Computed values

Calculations on Cd2Zn2SSe3 (Pm) with HSE06@PBE yield a theoretical minimum vertical band gap of 1.818 eV. With SevenNet-0 (machine-learned potential), we obtain for Zn2SeTe (R3m) (+3% uniaxial strain along [0001]) a volume of 26.9 Å^3/atom. With MACE-MPA-0 (machine-learned potential), we obtain for tetragonal LiH2N (at 4 GPa) a volume of 7.6 Å^3/atom. Measurements on LiH2N (I-4) at ambient pressure find a volume of 8.15 Å³/atom (diffraction). Calculations on Zn3Sb2S2Cl8 (C2/m) with PET-MAD-S 1.6 (machine-learned potential) yield a lowest q = 0 optical phonon frequency ν_opt (minus sign if imaginary) of -73.13 cm^-1. With LDA (VWN)+U, we obtain for MnGeS2 (C2/m) (-1.5% biaxial strain in the (001) plane) a maximum atom-resolved spin moment of 4.439 μ_B. With DFT (r2SCAN), we obtain for WP2 (C2/m) a lattice parameter a of 8.483 angstrom, a lattice parameter b of 3.190 angstrom, a lattice parameter c of 7.476 angstrom, a ρ_calc of 9.253 g cm⁻³, a mean NN distance of 2.386 angstrom and a cell angle beta (conventional cell) of 119.3 deg. When it is measured, a = 8.49, b = 3.162, c = 7.456 Å (alpha, monoclinic OsGe2-type, single crystal, single-crystal X-ray diffraction, on the paper's own axes) and the density is 9.3 g/cm³ (α). Calculations on CaY6Ag (P-6m2) with PET-OMAD-S (machine-learned potential) yield a heat of formation of 0.09 eV/atom. Calculations on orthorhombic PdS2 (-0.5% biaxial strain in the (001) plane) with rev-vdW-DF2 yield a volume of 19.0 Å^3/atom. Measurements on unstrained PdS2 (Pbca) find a volume of 18.99 Å³/atom (diffraction). With DFT (r2SCAN), we obtain for CsNaCoO2 (Cccm) a maximum atom-resolved spin moment of 2.510 μ_B. With r²SCAN+rVV10, we obtain for InB7N8 (Cmm2) (at 8 GPa) a me* of 0.72 mₑ. With WC, we obtain for RuPt (P4/mmm) (remark: without LO-TO splitting) a top zone-centre optical mode of 210 cm^-1. Calculations on CoPd3GeSi3 (Pm) (+2% biaxial strain in the (001) plane) with DFT (PBE) yield a volume of 15.0 Å^3/atom. Calculations on Ba2Mn2O5 (Ima2) with DFT (r2SCAN) yield a maximum atom-resolved spin moment of 3.930 μ_B. With PBE+D3(BJ), we obtain for Mg2CdZn3O6 (P3m1) a theoretical minimum vertical band gap of 0.422 eV. Calculations on CoIrSi4 (R-3m) with PET-OMat-S (machine-learned potential) yield a heat of formation of -0.45 eV/atom. With SevenNet-l3i5 (machine-learned potential), we obtain for C15 NbCr2 (Fd-3m) a volume of 14.0 Å^3/atom. As measured, NbCr2 (Fd-3m) has a volume of 14.13 Å³/atom (diffraction).